Simulation summary

Crystal	Symmetry	Theory	Volume per atom [Å³ per atom]	experiment
BaSrHfTiO6	F-43m	PBE	13.5	-
scandium aluminum oxide ScAlO3	R-3	rigid-ion Morse (force field)	10.0	ScAlO3 (Pnma): volume = 9.30 Å³/atom (diffraction)
TaO2	I41/amd	PBEsol	11.7	TaO2 (I41/a): volume = 11.31 Å³/atom (diffraction)
Ga2SbP	P-4m2	PET-OMat-S (machine-learned potential)	25.2	-
calcium magnesium silicide CaMgSi	Pnma	PET-OMat-S (machine-learned potential)	22.9	volume = 22.68 Å³/atom (100 K, diffraction)
Ga6Al2AsP5Sb2	Pm	GFN1-xTB (tight binding)	23.5	-
M'-LuTaO4	P2/c	PBEsol	11.7	volume = 11.92 Å³/atom (diffraction)
alpha-TeO2	-	PBEsol	14.4	volume = 14.70 Å³/atom (diffraction)
RuCoNiAl6	P3m1	PBEsol	15.3	-
C54 TiSi2	Fddd	PBEsol	13.8	volume = 14.14 Å³/atom (diffraction)
lanthanum rhodium tin antimonide La3Rh3SnSb2	Amm2	PBE	23.6	-
Y4As2S3	P-6m2	PET-OMat-S (machine-learned potential)	25.8	-
HfZrCN	Pmn21	MACE-MPA-0 (machine-learned potential)	12.3	-
W-Mo compound W4Mo	R-3m	r²SCAN	15.8	-
Ir-Pt compound Ir3Pt	P63/mmc	PBEsol	14.4	-
scheelite LuVO4	-	PET-OMat-S (machine-learned potential)	11.6	LuVO4 (I41/amd): volume = 12.80 Å³/atom (298 K, diffraction)
rutile (TiO2)	-	SevenNet-l3i5 (machine-learned potential)	10.7	volume = 10.41 Å³/atom (diffraction)
alpha-BeCl2	Ibam	PET-OMAD-S+D3(BJ) (machine-learned potential)	20.7	volume = 22.58 Å³/atom (diffraction)
Ru3Ni	Cmc21	MACE-MPA-0 (machine-learned potential)	13.2	-
Ni-Au-Sn compound NiAuSn2	P-3m1	MACE-MPA-0 (machine-learned potential)	20.4	-
Nb2WCN2	Amm2	PBE	10.8	-
indium gallium aluminum nitride InGaAlN3	P21	PET-OMat-S (machine-learned potential)	12.6	-
indium gallium aluminum nitride In2GaAl3N6	P31m	LDA	12.0	-
tantalum vanadium niobium nitride Ta3VNb2N6	P31m	PBEsol	11.0	-